DFT (PBE) gives LaAlS3 in #62 a calculated bandgap energy of 2.11 eV. DD-r2SCANH with spin-orbit coupling gives Lu2TeO6 in P21/c a calculated bandgap energy of 6.75 eV. DD-RSH-CAM gives Li3AlP2 in I-42d a calculated bandgap energy of 2.42 eV. Experiment gives Li3AlP2 (Cmce) a band gap of 2.45 eV (powder, UV-Vis reflectance). HSE06 hybrid DFT predicts that CaCu2S2 in P-3m1 has a calculated bandgap energy of 2.48 eV. r2SCAN meta-GGA gives KBi3O4F2 in #8 a calculated bandgap energy of 2.88 eV. r2SCAN meta-GGA predicts that CsLuZn3Se5 in #160 has a calculated bandgap energy of 2.03 eV. r2SCAN meta-GGA predicts that MgMn5As4 in #46 has a calculated bandgap energy of 0.91 eV. HSE06 hybrid DFT gives Ba3P4 in #43 a calculated bandgap energy of 1.09 eV. r2SCAN+rVV10 gives BeBS2 in #121 a calculated bandgap energy of 1.89 eV. r2SCAN+rVV10 gives AuScO2 in #194 a calculated bandgap energy of 2.21 eV. HSE06 hybrid DFT predicts that AgInOCl2 in Cmcm has a calculated bandgap energy of 0.63 eV. HSE06 hybrid DFT gives SrBiI in #129 a calculated bandgap energy of 0.00 eV.